Within r²SCAN+rVV10, LiCuTa2S4 (lithium copper tantalum sulfide) (#58) is found to have a net spin moment of 0.00 μB/atom.
Within r²SCAN+rVV10, Zr2Sc3NaK2O10 (#8) is found to have a net spin moment of 0.00 μB/atom.
Within r²SCAN+rVV10, NaCd2InTe4 (sodium cadmium indium telluride) (#82) is found to have a net spin moment of 0.00 μB/atom.
Within HSEsol, KLu2InTe4 (potassium lutetium indium telluride) (#12) is found to have a net spin moment of 0.00 μB/atom.
Mn4K2As3F (#119) was studied in r²SCAN+rVV10, where its net spin moment equals 0.00 μB/atom.
Experiment gives EuAuSb (P63/mmc) a saturation moment per atom of 2.273 μB (single crystal, in a saturating field, in the basal plane, Isothermal magnetization at 2 K). Within DFT (PBE), EuAuSb (europium gold antimonide) (#194) is found to have a net spin moment of 2.33 μB/atom.
Within DFT (PBE), the Mn-Rh-Pt compound Mn2RhPt (#123) is found to have a net spin moment of 0.00 μB/atom.
Within r²SCAN+rVV10, AlPO4 (P6cc) is found to have a net spin moment of 0.00 μB/atom.
the Zr-Cd-Pb compound Zr6CdPb (#187) was studied in r2SCAN meta-GGA, where its net spin moment equals 0.00 μB/atom.
Within r²SCAN+rVV10, SrCsSbSe4 (#4) is found to have a net spin moment of 0.00 μB/atom.
CuNaSiS3 (#4) was studied in r²SCAN+rVV10, where its net spin moment equals 0.00 μB/atom.
the La-Mo-Zn compound LaMoZn12 (#226) was studied in r2SCAN meta-GGA (remark: the magnetic order is undecided), where its net spin moment equals 0.21 μB/atom.
Within r²SCAN+U+rVV10, CsCrF4 (cesium chromium fluoride) (#15) (remark: the magnetic order is undecided) is found to have a net spin moment of 0.50 μB/atom.
K2HfSe3 (potassium hafnium selenide) (#36) was studied in DFT (PBE), where its net spin moment equals 0.00 μB/atom.
Na2Pb3 (P4132) was studied in r2SCAN meta-GGA, where its net spin moment equals 0.00 μB/atom.
Within r²SCAN+rVV10, FeCoPt2 (P4/mmm) is found to have a net spin moment of 1.49 μB/atom.